Simulation summary

Crystal	Symmetry	Case	Method	Remark	Result	observed
Cd₂HgBr₆	C222	-	r²SCAN+rVV10	-	calculated EP at the smallest direct gap 3.24 eV	-
Zr2Si	I4/mcm	-	r²SCAN+rVV10, from the optical spectrum	-	free-carrier plasma frequency ωp 3.57 eV	-
CaLaO₄B	Pnma	-	r2SCAN	-	E_form -3.30 eV per atom	-
Ag₅Li₂F	R-3m	-	r²SCAN+rVV10	-	E_form -0.81 eV per atom	-
Ge₂SeBr₂	R-3m	-	HSE06	-	calculated band gap 1.51 eV	-
GaIn₂FeTe₄	C2	-	r²SCAN+rVV10, averaged at 300 K	-	average hole effective mass 0.54 m_0	-
CaH₂F₄	Fddd	-	r2SCAN	-	mean atomic volume 10.5 Å³ per atom	-
MgTi2CN2	P-3m1	-	r2SCAN	-	net spin moment 0.00 μB/atom	-
Al₄Na₂O₇	P-31m	-	r²SCAN+rVV10	-	density 3.34 g/cm^3; decomposition energy (negative if stable) 40 meV atom⁻¹; cohesive energy 5.87 eV per atom	-
InCdLiS₂	P3m1	-	PBEsol	-	high-frequency dielectric constant 6.23; lowest optical phonon frequency ω_opt(Γ) 37 cm^-1; highest zone-centre vibrational frequency including the LO shift 434 cm^-1; ν(Li) for oscillation in unison with its own images 299 cm^-1	-
OsTi₃Na₄O₁₂	Pc	-	r2SCAN	-	high-frequency dielectric constant 8.75; frequency of the lowest-lying optical mode 82 cm^-1; highest zone-centre vibrational frequency including the LO shift 887 cm^-1; largest principal Born effective charge of Ti 8.16 e; greatest of the three principal refractive indices 2.97	-
PdK₂O₂	Immm	-	r2SCAN	-	minimum direct band gap in r2SCAN (starting point of the model) 2.01 eV	-
Ca₅Tl₄Cs₆Br₂₀	P1	-	HSE06	-	calculated band gap 5.11 eV	-
cubic PbCsCl₃	-	-	r²SCAN+rVV10	-	mean atomic volume 35.6 Å³ per atom	volume 35.22 Å³/atom (diffraction)
W₃Nb₅Li₅O₂₄	P1	-	HSE06	-	calculated band gap 4.32 eV	-
Li2AuGa2	R-3m	-	r2SCAN	-	density 7.87 g/cm^3; decomposition energy (negative if stable) 17 meV atom⁻¹; cohesive energy 2.90 eV per atom; Fermi-level density of states 0.18 per eV per atom	-
W₂KO₆	P4/mmm	-	r2SCAN	-	density 7.26 g/cm^3; decomposition energy (negative if stable) 31 meV atom⁻¹; cohesive energy 6.10 eV per atom; Fermi-level density of states 0.16 per eV per atom	-
WHgBa₂O₆	R-3	-	r2SCAN	-	mean atomic volume 15.1 Å³ per atom	-
Tl₃Ca	Pm-3m	-	r²SCAN+rVV10	-	E_form -0.30 eV per atom	-
IBr	Cmcm	-	r²SCAN+D4, averaged at 300 K	-	average hole effective mass 1.64 m_0	-
KH	Fm-3m	-	HSE06	-	calculated Eg (direct) 4.51 eV	-
Pd₂TmSi₂	I4/mmm	-	r2SCAN	4f moments left out	net spin moment 0.00 μB/atom	-
Pd2Te	P4/nmm	-	r2SCAN	-	calculated band gap 0.00 eV	-
Cs4ZrTe3Se	R3c	-	r²SCAN+rVV10 with independent particles and HSE06's gap, at long wavelengths	-	long-wavelength birefringence in the independent-particle approximation 0.044; independent-particle refractive index in the long-wavelength limit 2.13	-
MoSi	Pm-3m	wavelength: 633, thickness: 10	PBEsol, from the optical spectrum	-	free-carrier plasma frequency ωp 7.97 eV	-
BiNa₃O₄	P2/c	-	r2SCAN	-	bulk modulus 69 GPa	-
ZrCuKS₃	Cmcm	-	r²SCAN with independent particles and HSE06's gap, where absorption reaches 1 per μm	by direct transitions alone, 0.05 eV above the indirect gap	optical absorption edge taken at α = 1 μm⁻¹ 1.54 eV	-
TaI₂BrF₆	P1	-	HSE06	-	calculated Eg (direct) 2.70 eV	-
K2PdH4F8	P-1	-	r²SCAN+rVV10	-	density 2.83 g/cm^3; cohesive energy 3.55 eV per atom	-
AuRbSe	Cmcm	-	r²SCAN+rVV10	-	density 6.39 g/cm^3; decomposition energy (negative if stable) -43 meV atom⁻¹; cohesive energy 3.26 eV per atom	-
Y2SiCl2	P-3m1	-	r²SCAN+rVV10	-	mean atomic volume 26.1 Å³ per atom	-
rhombohedral TiHgO₃	R3c	-	r2SCAN	-	r2SCAN electronic dielectric constant 7.00	-